Calculated properties

In experiments on HfO2 (phase not stated), the electron affinity is 2.7 eV. When the (001) surface plane of monoclinic hafnium(IV) oxide (5.2 Å film) is calculated with HSE06@PBE, the electron affinity χ is 2.25 eV.
Experimentally, bulk CdS (hexagonal, P63mc) has a band gap of 2.42 eV. We ran DFT-PBEsol on the (10-10) surface plane of greenockite (cadmium monosulfide) (7.2 Å film) and found that its calculated E_gap is 1.56 eV.
We ran DFT-r2SCAN on Ti replacing Ga (TiGa) in Sc2InGaN4 (scandium indium gallium nitride) (space group P21/m) (1 in 4) (remark: doubtful: it includes the strain energy of another functional's geometry) and found that its substitution energy is -3.00 eV.
When the (001) surface plane of B20 nickel monosilicide (space group P213) (11.3 Å film) is calculated with DFT-r2SCAN (remark: doubtful: it includes the strain energy of another functional's geometry), the surface energy σ is 0.98 J m-2.
We ran DFT-PBE on a neutral Al vacancy in Sc3AlN4 (space group C2/m) (32-atom cell) and found that its average outward breathing displacement of the defect's nearest neighbours is 0.183 Å and its largest displacement magnitude among host-lattice atoms is 0.191 Å.
When CdZnGeO4 (space group Pmc21) is calculated with DFT-PBEsol, the unit-cell parameter a is 2.966 Å, the b lattice parameter is 5.259 Å, the c lattice constant is 9.567 Å, the crystallographic density Dx is 6.999 g/cm^3, the mean nearest-neighbour (NN) spacing is 1.981 Å and the mean separation ⟨d⟩ between zinc and its 6 closest neighbors is 2.165 Å.
We ran DFT-PBEsol on a slab model of the (001) surface of intermetallic CuAuSn (about 13 Å thick ({001} on the underlying tetragonal axes), with Pb for the outermost Sn) (remark: doubtful) and found that its work function φ is 4.17 eV.
When intermetallic RuCuAl4 (space group R-3m) is calculated with DFT-PBEsol, the unit-cell parameter a is 4.076 Å and the c lattice constant is 20.30 Å.
We ran DFT-PBEsol on Ti3NbSi4 (titanium niobium silicide) (space group Pmmm) and found that its average DOS within approximately ±0.4 eV of the Fermi level is 0.597 states/eV per atom.
We ran MACE-MPA-0 (machine-learned potential) on a neutral Si vacancy defect (VSi) in α-ThSi2-type lanthanum disilicide (30-atom cell, La-rich) and found that its defect formation energy is -0.70 eV.
We ran DFT-PBEsol on a neutral Sc vacancy (site 1 of 2) in Sc2InAl3N6 (space group Amm2) (24-atom cell, from the pure elements) (remark: doubtful: it includes the strain energy of another functional's geometry) and found that its defect formation energy is 9.34 eV.
As measured, GeS2 (P21/c) has a formation enthalpy of -125 kJ/mol (at 298 K, by fluorine bomb calorimetry). We ran MACE-MPA-0 (machine-learned potential) on germanium disulphide (space group Fdd2) and found that its formation energy from the elements is -0.34 eV per atom.
When La replacing Ce (LaCe) in cerium hexaboride (space group Pm-3m) (1 in 4) is calculated with DFT-PBEsol (remark: doubtful), the average DOS within approximately ±0.4 eV of the Fermi level is 0.557 states/eV per atom, the spin polarization P close to the Fermi level is 45.90 %, the M_tot per cell is 1.574 Bohr magnetons and the largest local magnetic moment (spin contribution) is 0.469 Bohr magnetons.
We ran r²SCAN+rVV10 on GeSb2STe3 (space group R3m) and found that its formation energy from the elements is -0.15 eV per atom.
When the (010) surface plane of intermetallic AuCuIn8 (space group C222) (11.9 Å film) is calculated with DFT-PBE, the work function φ is 3.90 eV.
When a freestanding sheet of PtSSe is calculated with DFT-PBEsol (remark: doubtful), the electron affinity χ is 4.10 eV.